[r2SCAN meta-GGA] RhCo3 (P63/mmc): mean atomic volume = 11.6 Å3/atom
[GGA-PBEsol] Cu2Bi2Sr2S4TeSe (Amm2, orthorhombic): mean atomic volume = 24.5 Å3/atom
[GGA-PBEsol] Ta3KRb2O9 (P3m1, trigonal): mean atomic volume = 12.9 Å3/atom
[PET-MAD-S 1.6 (machine-learned potential)] In6NP3As2 (Cm, monoclinic): mean atomic volume = 24.6 Å3/atom
[r2SCAN meta-GGA] Hg2CdSnS4 (I-4, tetragonal): mean atomic volume = 27.7 Å3/atom
[GGA-PBEsol] GaNa5Ge2 (P21/m, monoclinic): mean atomic volume = 26.2 Å3/atom
[PET-OMAD-S (machine-learned potential)] CdBa2P2 (Cmc21, orthorhombic): mean atomic volume = 29.6 Å3/atom
[r2SCAN+D3(BJ)-ATM] ZnCd2Mg2S5 (Imm2, orthorhombic): mean atomic volume = 22.8 Å3/atom
[r2SCAN meta-GGA] Hg4Cd4TeS7 (P1, triclinic): mean atomic volume = 26.9 Å3/atom
[rev-vdW-DF2] Sn2Nb2Te5SSe2 (Cm, monoclinic): mean atomic volume = 28.1 Å3/atom
[HSE06 hybrid DFT] RhMgRbCl6 (P312, trigonal): mean atomic volume = 28.6 Å3/atom
[GGA-PBEsol] Sn2TeSeO10 (C2, monoclinic): mean atomic volume = 15.1 Å3/atom
[rVV10] HgVO3 (P-1): mean atomic volume = 14.9 Å3/atom
[GGA-PBEsol] ZnRu2V (Fm-3m, cubic): mean atomic volume = 13.1 Å3/atom
[LAK] In2La6CN (Fm-3m, cubic): mean atomic volume = 29.5 Å3/atom
[r2SCAN meta-GGA] NaHClBr (Cm, monoclinic): mean atomic volume = 25.6 Å3/atom
[r2SCAN meta-GGA] Cd3ZnMn3Sc2 (Cm, monoclinic): mean atomic volume = 16.3 Å3/atom
[MACE-MPA-0 (machine-learned potential)] Bi2S3 (bismuth trisulfide) (P31c, trigonal): mean atomic volume = 27.1 Å3/atom; vs lab value: Bi2S3 (Pnma): volume 25.36 Å³/atom (diffraction)
[PET-OMat-S (machine-learned potential)] GaCaLiN2 (P21/c, monoclinic): mean atomic volume = 12.0 Å3/atom
[r2SCAN meta-GGA] Ru2TaTi3 (P4/mmm, tetragonal): mean atomic volume = 15.4 Å3/atom
[GGA-PBEsol] Sc4TiAs5 (I4/m): mean atomic volume = 19.1 Å3/atom
[r2SCAN-L] RuFeK2S6 (R3m, rhombohedral): mean atomic volume = 22.0 Å3/atom
[rVV10] As2SO (P-1): mean atomic volume = 21.2 Å3/atom
[PET-MAD-S 1.6 (machine-learned potential)] SnIn2ZnSb4 (I-42m, tetragonal): mean atomic volume = 33.2 Å3/atom
[GGA-PBEsol] LiCl (lithium chloride) (P63/mmc, hexagonal): mean atomic volume = 16.2 Å3/atom; vs lab value: LiCl (Fm-3m): volume 17.00 Å³/atom (diffraction)
[GGA-PBEsol] Cu3PtFe (Cm, monoclinic): mean atomic volume = 12.4 Å3/atom
[r2SCAN meta-GGA] Pt2Rh5CoV4 (C2/m, monoclinic): mean atomic volume = 13.4 Å3/atom
[SevenNet-0 (machine-learned potential)] GdPtSi (I41md): mean atomic volume = 20.7 Å3/atom
[DFT-LDA] TiLiNaF6 (P312, trigonal): mean atomic volume = 10.8 Å3/atom
[MACE-MPA-0 (machine-learned potential)] Zr2CaSrN4 (Imma, orthorhombic): mean atomic volume = 14.1 Å3/atom
[GGA-PBEsol] Sr3GeO (Imma, orthorhombic): mean atomic volume = 25.2 Å3/atom; vs lab value: Sr3GeO (Pnma): volume 25.73 Å³/atom (diffraction)
[PET-MAD-S 1.6 (machine-learned potential)] GaPtZr (P-62m, hexagonal): mean atomic volume = 17.6 Å3/atom